First-principles data

* W (space group Im-3m): PBE cell volume per atom 16.1 Å³ per atom; vs measured: volume = 15.85 Å³/atom (diffraction)
* La5Sn3Cl (space group P63/mcm): PBEsol cell volume per atom 29.6 Å³ per atom; vs measured: volume = 30.57 Å³/atom (diffraction)
* monoclinic La4S5O (space group #8): PBE (remark: without LO-TO splitting) highest optical phonon frequency at Γ 432 cm^-1
* Ga (space group Cmce): LDA average DOS within approximately ±0.2 eV of the Fermi level 0.214 states/eV per atom
* Ge4H, two-dimensional crystal, with F for the outermost H: PBE E_vac − E_VBM 7.01 eV
* MgO (magnesium oxide), (001)-oriented film, about 10 Å thick, with Cu for the outermost Mg: WC work function Φ 5.53 eV
* monoclinic ordered In0.5Ga0.5AlO3 (space group #8): SevenNet-0 (machine-learned potential) polycrystalline transverse sound velocity 3.399 km/s, Debye temperature from elastic constants 507.7 K
* monoclinic LiPS3 (space group #12), (110) facet, 22.5 Å film: PBE electron affinity 4.50 eV
* Zn2PI (space group R3m), (11-20) surface, 8.1 Å film: PBE calculated minimum direct band gap 1.987 eV
* trigonal Sn2TiS3Se3 (space group #156): HSE03 calculated max. energy gap near EF 0.750 eV, calculated occupied-unoccupied gap 0.750 eV
* Al3GaSb4 (space group P3m1): LDA (remark: doubtful: it includes the strain energy of another functional's geometry) formation energy referenced to the P63mc phases of AlSb and GaSb 1.445 meV per atom
* pyrite-type copper disulfide, (001) facet, 8.7 Å film: PBE average DOS within approximately ±0.2 eV of the Fermi level 0.613 states/eV per atom